First-principles data

r²SCAN+rVV10 predicts that C16H12CdCl2N4O2 [C2/c, monoclinic] has a bulk modulus divided by modulus of rigidity of 2.04, a speed of sound (longitudinal) of 3.49 km s⁻¹, a transverse speed of sound of 1.90 km s⁻¹, an average sound speed v_avg of 2.12 km s⁻¹, a ΘD of 287 K and a κL,min of 0.84 W/(m K).
r²SCAN gives KZr2F8 [C2/m] (remark: metallic, and in good metals electrons carry most of the heat) a bulk modulus divided by modulus of rigidity of 1.92, a speed of sound (longitudinal) of 5.76 km s⁻¹, a transverse speed of sound of 3.20 km s⁻¹, an average sound speed v_avg of 3.56 km s⁻¹, a ΘD of 456 K and a κL,min of 1.3 W/(m K).
r²SCAN gives yttrium hexaboride [Pm-3m, cubic] (remark: metallic, and in good metals electrons carry most of the heat) a bulk modulus divided by modulus of rigidity of 2.08, a speed of sound (longitudinal) of 8.89 km s⁻¹, a transverse speed of sound of 4.81 km s⁻¹, an average sound speed v_avg of 5.37 km s⁻¹, a ΘD of 747 K and a κL,min of 2.3 W/(m K). As measured, YB6 (Pm-3m) has a Debye temperature of 922 K.
r²SCAN predicts that Lu3IrO7 [P21/m, monoclinic] has a bulk modulus divided by modulus of rigidity of 1.87, a speed of sound (longitudinal) of 5.30 km s⁻¹, a transverse speed of sound of 2.96 km s⁻¹, an average sound speed v_avg of 3.30 km s⁻¹, a ΘD of 426 K and a κL,min of 1.2 W/(m K).
r²SCAN gives antiperovskite Fe3NiN (remark: metallic, and in good metals electrons carry most of the heat) a bulk modulus divided by modulus of rigidity of 3.72, a speed of sound (longitudinal) of 6.11 km s⁻¹, a transverse speed of sound of 2.72 km s⁻¹, an average sound speed v_avg of 3.07 km s⁻¹, a ΘD of 414 K and a κL,min of 1.3 W/(m K).
r²SCAN gives V6Au2CN [P4/mmm, tetragonal] (remark: metallic, and in good metals electrons carry most of the heat) a bulk modulus divided by modulus of rigidity of 1.47, a speed of sound (longitudinal) of 6.25 km s⁻¹, a transverse speed of sound of 3.74 km s⁻¹, an average sound speed v_avg of 4.14 km s⁻¹, a ΘD of 526 K and a κL,min of 1.4 W/(m K).
r²SCAN gives Hf6Sn2C [Fm-3m, cubic] (remark: metallic, and in good metals electrons carry most of the heat) a bulk modulus divided by modulus of rigidity of 2.41, a speed of sound (longitudinal) of 4.14 km s⁻¹, a transverse speed of sound of 2.14 km s⁻¹, an average sound speed v_avg of 2.39 km s⁻¹, a ΘD of 264 K and a κL,min of 0.64 W/(m K).
r²SCAN predicts that CaRuIrP2 [P3221] (remark: metallic, and in good metals electrons carry most of the heat) has a bulk modulus divided by modulus of rigidity of 2.48, a speed of sound (longitudinal) of 5.55 km s⁻¹, a transverse speed of sound of 2.84 km s⁻¹, an average sound speed v_avg of 3.18 km s⁻¹, a ΘD of 364 K and a κL,min of 0.92 W/(m K).
r²SCAN gives ScMgAu4 [C2/m] (remark: metallic, and in good metals electrons carry most of the heat) a bulk modulus divided by modulus of rigidity of 3.17, a speed of sound (longitudinal) of 3.54 km s⁻¹, a transverse speed of sound of 1.67 km s⁻¹, an average sound speed v_avg of 1.88 km s⁻¹, a ΘD of 213 K and a κL,min of 0.56 W/(m K).
r²SCAN predicts that La2Ni3Ru [R-3m, rhombohedral] (remark: metallic, and in good metals electrons carry most of the heat) has a bulk modulus divided by modulus of rigidity of 4.59, a speed of sound (longitudinal) of 4.14 km s⁻¹, a transverse speed of sound of 1.70 km s⁻¹, an average sound speed v_avg of 1.93 km s⁻¹, a ΘD of 224 K and a κL,min of 0.64 W/(m K).
r²SCAN predicts that Ba4PdSi3 [Pmm2, orthorhombic] (remark: metallic, and in good metals electrons carry most of the heat) has a bulk modulus divided by modulus of rigidity of 2.14, a speed of sound (longitudinal) of 3.20 km s⁻¹, a transverse speed of sound of 1.71 km s⁻¹, an average sound speed v_avg of 1.91 km s⁻¹, a ΘD of 180 K and a κL,min of 0.37 W/(m K).
r²SCAN gives La3Rh2Zn [P4/mmm] (remark: metallic, and in good metals electrons carry most of the heat) a bulk modulus divided by modulus of rigidity of 6.39, a speed of sound (longitudinal) of 3.30 km s⁻¹, a transverse speed of sound of 1.19 km s⁻¹, an average sound speed v_avg of 1.35 km s⁻¹, a ΘD of 139 K and a κL,min of 0.38 W/(m K).
r²SCAN gives PbMoO3(SeO3) [P-1, triclinic] a bulk modulus divided by modulus of rigidity of 2.17, a speed of sound (longitudinal) of 3.63 km s⁻¹, a transverse speed of sound of 1.94 km s⁻¹, an average sound speed v_avg of 2.17 km s⁻¹, a ΘD of 263 K and a κL,min of 0.69 W/(m K).
r²SCAN gives SrAuGe2 [Cmcm, orthorhombic] (remark: metallic, and in good metals electrons carry most of the heat) a bulk modulus divided by modulus of rigidity of 3.26, a speed of sound (longitudinal) of 3.46 km s⁻¹, a transverse speed of sound of 1.61 km s⁻¹, an average sound speed v_avg of 1.82 km s⁻¹, a ΘD of 190 K and a κL,min of 0.46 W/(m K).
r²SCAN+rVV10 predicts that Sr2MgAs2 [Cmc21] has a bulk modulus divided by modulus of rigidity of 1.56, a speed of sound (longitudinal) of 4.48 km s⁻¹, a transverse speed of sound of 2.64 km s⁻¹, an average sound speed v_avg of 2.92 km s⁻¹, a ΘD of 285 K and a κL,min of 0.58 W/(m K).
r²SCAN+U gives Ca2MnO3 [P-3m1, trigonal] a bulk modulus divided by modulus of rigidity of 1.86, a speed of sound (longitudinal) of 7.48 km s⁻¹, a transverse speed of sound of 4.19 km s⁻¹, an average sound speed v_avg of 4.66 km s⁻¹, a ΘD of 594 K and a κL,min of 1.6 W/(m K).
r²SCAN predicts that Al2(HPO3)3 [P63/m] has a bulk modulus divided by modulus of rigidity of 1.38, a speed of sound (longitudinal) of 5.44 km s⁻¹, a transverse speed of sound of 3.30 km s⁻¹, an average sound speed v_avg of 3.65 km s⁻¹, a ΘD of 485 K and a κL,min of 1.3 W/(m K).
r²SCAN gives ScCu2As2 [P-3m1] (remark: metallic, and in good metals electrons carry most of the heat) a bulk modulus divided by modulus of rigidity of 3.16, a speed of sound (longitudinal) of 4.83 km s⁻¹, a transverse speed of sound of 2.28 km s⁻¹, an average sound speed v_avg of 2.56 km s⁻¹, a ΘD of 296 K and a κL,min of 0.79 W/(m K).
r²SCAN predicts that aluminium [P-62m, hexagonal] (remark: metallic, and in good metals electrons carry most of the heat) has a bulk modulus divided by modulus of rigidity of 4.43, a speed of sound (longitudinal) of 6.38 km s⁻¹, a transverse speed of sound of 2.66 km s⁻¹, an average sound speed v_avg of 3.01 km s⁻¹, a ΘD of 353 K and a κL,min of 1.0 W/(m K). As measured, Al (Fm-3m) has a longitudinal speed of sound of 6420 m/s (298 K, rolled), a transverse speed of sound of 3.08 km/s (293 K, isotropic solid) and a mean speed of sound of 3.42 km/s (Debye average of CRC Handbook measured speeds). As measured, Al (phase not stated) has a Debye temperature of 428 K (mostly from low-temperature calorimetry).
r²SCAN+rVV10 gives Te2Se [R3m, rhombohedral] a bulk modulus divided by modulus of rigidity of 2.10, a speed of sound (longitudinal) of 2.77 km s⁻¹, a transverse speed of sound of 1.49 km s⁻¹, an average sound speed v_avg of 1.67 km s⁻¹, a ΘD of 158 K and a κL,min of 0.32 W/(m K).
r²SCAN predicts that LaHfNbO6 [P-31c, trigonal] has a bulk modulus divided by modulus of rigidity of 2.51, a speed of sound (longitudinal) of 5.77 km s⁻¹, a transverse speed of sound of 2.94 km s⁻¹, an average sound speed v_avg of 3.30 km s⁻¹, a ΘD of 405 K and a κL,min of 1.1 W/(m K).
r²SCAN predicts that TiIrCuGa [F-43m, cubic] (remark: metallic, and in good metals electrons carry most of the heat) has a bulk modulus divided by modulus of rigidity of 4.63, a speed of sound (longitudinal) of 4.77 km s⁻¹, a transverse speed of sound of 1.95 km s⁻¹, an average sound speed v_avg of 2.21 km s⁻¹, a ΘD of 273 K and a κL,min of 0.83 W/(m K).
r²SCAN predicts that Pr2Ti2O5S2 [I4/mmm] has a bulk modulus divided by modulus of rigidity of 2.23, a speed of sound (longitudinal) of 6.54 km s⁻¹, a transverse speed of sound of 3.46 km s⁻¹, an average sound speed v_avg of 3.87 km s⁻¹, a ΘD of 458 K and a κL,min of 1.2 W/(m K).
r²SCAN+U gives nickel(II) stannate [R-3, rhombohedral] a bulk modulus divided by modulus of rigidity of 2.21, a speed of sound (longitudinal) of 6.61 km s⁻¹, a transverse speed of sound of 3.51 km s⁻¹, an average sound speed v_avg of 3.93 km s⁻¹, a ΘD of 523 K and a κL,min of 1.5 W/(m K).
r²SCAN predicts that Sc4MgHf2 [R-3m, rhombohedral] (remark: metallic, and in good metals electrons carry most of the heat) has a bulk modulus divided by modulus of rigidity of 1.58, a speed of sound (longitudinal) of 4.64 km s⁻¹, a transverse speed of sound of 2.72 km s⁻¹, an average sound speed v_avg of 3.02 km s⁻¹, a ΘD of 312 K and a κL,min of 0.68 W/(m K).
r²SCAN gives Sr2YRh4Sb3 [P-4m2] (remark: metallic, and in good metals electrons carry most of the heat) a bulk modulus divided by modulus of rigidity of 3.09, a speed of sound (longitudinal) of 4.27 km s⁻¹, a transverse speed of sound of 2.03 km s⁻¹, an average sound speed v_avg of 2.28 km s⁻¹, a ΘD of 241 K and a κL,min of 0.58 W/(m K).
r²SCAN gives Zr5TiZn6 [Cmmm] (remark: metallic, and in good metals electrons carry most of the heat) a bulk modulus divided by modulus of rigidity of 2.19, a speed of sound (longitudinal) of 5.10 km s⁻¹, a transverse speed of sound of 2.72 km s⁻¹, an average sound speed v_avg of 3.04 km s⁻¹, a ΘD of 346 K and a κL,min of 0.86 W/(m K).
r²SCAN gives CaH2P4O12 [P21/c, monoclinic] a bulk modulus divided by modulus of rigidity of 1.55, a speed of sound (longitudinal) of 5.31 km s⁻¹, a transverse speed of sound of 3.13 km s⁻¹, an average sound speed v_avg of 3.47 km s⁻¹, a ΘD of 441 K and a κL,min of 1.2 W/(m K).
r²SCAN predicts that La2MnRh3P4 [P-4m2, tetragonal] (remark: metallic, and in good metals electrons carry most of the heat) has a bulk modulus divided by modulus of rigidity of 2.14, a speed of sound (longitudinal) of 5.47 km s⁻¹, a transverse speed of sound of 2.94 km s⁻¹, an average sound speed v_avg of 3.28 km s⁻¹, a ΘD of 378 K and a κL,min of 0.94 W/(m K).
r²SCAN predicts that LiSn [P2/m, monoclinic] (remark: metallic, and in good metals electrons carry most of the heat) has a bulk modulus divided by modulus of rigidity of 1.75, a speed of sound (longitudinal) of 3.63 km s⁻¹, a transverse speed of sound of 2.07 km s⁻¹, an average sound speed v_avg of 2.30 km s⁻¹, a ΘD of 250 K and a κL,min of 0.58 W/(m K).
r²SCAN predicts that BaPd2O4 [I41/a] has a bulk modulus divided by modulus of rigidity of 3.87, a speed of sound (longitudinal) of 4.42 km s⁻¹, a transverse speed of sound of 1.94 km s⁻¹, an average sound speed v_avg of 2.19 km s⁻¹, a ΘD of 267 K and a κL,min of 0.77 W/(m K).
r²SCAN gives Ti6NbIn [Pm-3, cubic] (remark: metallic, and in good metals electrons carry most of the heat) a bulk modulus divided by modulus of rigidity of 2.89, a speed of sound (longitudinal) of 5.37 km s⁻¹, a transverse speed of sound of 2.61 km s⁻¹, an average sound speed v_avg of 2.94 km s⁻¹, a ΘD of 334 K and a κL,min of 0.86 W/(m K).